First-principles data

CaTa4O11 (P6322); a learned potential, Reuss's bound at 300 K, on a structure that the potential relaxed and DFT didn't; Reuss bulk modulus at room temperature from a machine-learning interatomic potential: 189.2 GPa
WMo3Te8 (R3m), (0001) surface; r2SCAN+rVV10; surface energy σ: 0.19 J m-2
BiLi₃Te (#129), spin-orbit: if heavy; the Boltzmann equation for a metal (on r2SCAN's electron-phonon coupling, with PBEsol's spin-orbit correction); phonon-limited electrical resistivity at room temperature (r2SCAN, including any spin-orbit correction): 78.45 uOhm cm; electron-phonon resistivity at room temperature along the direction of highest conductivity: 52.45 uOhm cm; ratio of the resistivity along the least conductive direction to that along the most conductive: 177.96; electron λ_mfp (300 K, r2SCAN, any SOC correction applied): 6.1 nm; Drude momentum relaxation time of electrons at room temperature in r2SCAN, with any spin-orbit coupling correction included: 6.7 fs; line resistivity at 8 nm linewidth and 300 K (square cross-section, r2SCAN with any spin-orbit coupling correction): 81.1 uOhm cm
In₇CuSe₁₀ (#1), temperature: 300; Boltzmann equation in r2SCAN; average lattice thermal conductivity at room temperature (r2SCAN): 1.47 W/(m K); κ_lat along the lowest-conductivity axis (T = 300 K, BTE, r²SCAN): 1.16 W/(m K); κL anisotropy (max/min) at room temperature from the r²SCAN phonon BTE: 1.52; mean relative phonon linewidth at room temperature (BTE, r2SCAN): 2.23 %; fraction of the phonon thermal conductivity carried by interband tunneling at room temperature (r2SCAN BTE): 6.52 %
CuAu3Ga4Te8 (P-4); r2SCAN+rVV10; mean atomic volume: 28.9 Å³ per atom
La7Y2BiP6S2 (R-3); r2SCAN meta-GGA; magnetic moment: 0.00 μB/atom
La₂Sr₂Ge₂O₉ (#14), (111̄) facet; r2SCAN meta-GGA; ionization potential: 5.34 eV
wurtzite GaSb (#186); HSE06 hybrid DFT; calculated VBM–CBM gap: 0.71 eV; vs experiment: GaSb (P63mc): band gap 0.84 eV (nanostructure, monochromated valence EELS onset)
Ta₆AuLi₅Cs₁₂O₂₄ (#8); r2SCANh, of the electrons alone, at long wavelengths; optical refractive index: 1.677; Δn: 0.013
Sc₂Zn₄AgNaO₈ (#164); r2SCAN meta-GGA; density: 5.17 g/cm3; energy relative to competing phases: 3 meV per atom; cohesive energy per atom: 4.76 eV atom⁻¹
alpha-B₂O₃ (#152); a learned potential, Reuss's bound at 300 K, on a structure that the potential relaxed and DFT didn't; Reuss bulk modulus at room temperature from a machine-learning interatomic potential: 43.6 GPa; vs experiment: B2O3 (amorphous, glass): bulk modulus 14.2 GPa (ultrasonic)
Al₆Hf₅C₉ (#164); r2SCAN meta-GGA; shear elastic modulus: 169 GPa; E: 399 GPa
PtCuO₂ (#47); Meep, on r2SCAN+U; extinction ratio of the wire grid at 365 nm: 4.8 dB; 365 nm transmittance as a wire-grid polarizer: 80 %
CuNaO₂ (#62); r2SCAN+U; formation enthalpy: -1.14 eV atom⁻¹
Co2OsGe4 (I4122); r2SCAN meta-GGA; formation enthalpy: -0.02 eV atom⁻¹
pyrochlore Ti₂La₂O₇ (#227), (111) facet; r2SCAN meta-GGA (remark: may be polar); surface energy σ: 1.14 J m-2
Mn7Ni4Al5 (P-43m), (110) surface; r2SCAN meta-GGA; surface energy σ: 1.65 J m-2
Al₂KCsO₄ (#61); r2SCAN+rVV10; density: 3.90 g/cm3; energy relative to competing phases: 19 meV per atom; cohesive energy per atom: 5.40 eV atom⁻¹
TaTlSe₃ (#62), temperature: 300; Boltzmann equation in PET-MAD, on a structure that the potential relaxed and DFT didn't; mean lattice thermal conductivity κL at room temperature (BTE, machine learning potential): 0.59 W/(m K); maximum directional lattice thermal conductivity κ_lat at room temperature (BTE with MLIP force constants): 1.28 W/(m K); κL along the lowest-κ direction at room temperature (MLIP, BTE): 0.24 W/(m K); MLIP-based Boltzmann-transport lattice thermal conductivity anisotropy (highest/lowest direction) at room temperature: 5.26; Tr(κL)/3 of the isotope-pure crystal at room temperature from the phonon Boltzmann equation with an ML interatomic potential: 0.60 W/(m K); MLIP-predicted mean relative line width of the phonon modes at room temperature from the Peierls-Boltzmann equation: 6.73 %
Ir₂BaP₂ (#139); r2SCAN meta-GGA; bulk elastic modulus: 110 GPa
AgNaSb₂ (#19); perturbation theory (r2SCAN); optical dielectric constant (AMSET input): 15.7
LaPb₄KSe₆ (#141); r2SCAN+rVV10; shear elastic modulus: 24 GPa; E: 62 GPa
IrTh₆S₄ (#63); r2SCAN meta-GGA; mean atomic volume: 25.3 Å³ per atom
HgHf₂C (#166); r2SCAN meta-GGA; line resistivity at 8 nm linewidth and 300 K (square cross-section, r2SCAN): 29.6 uOhm cm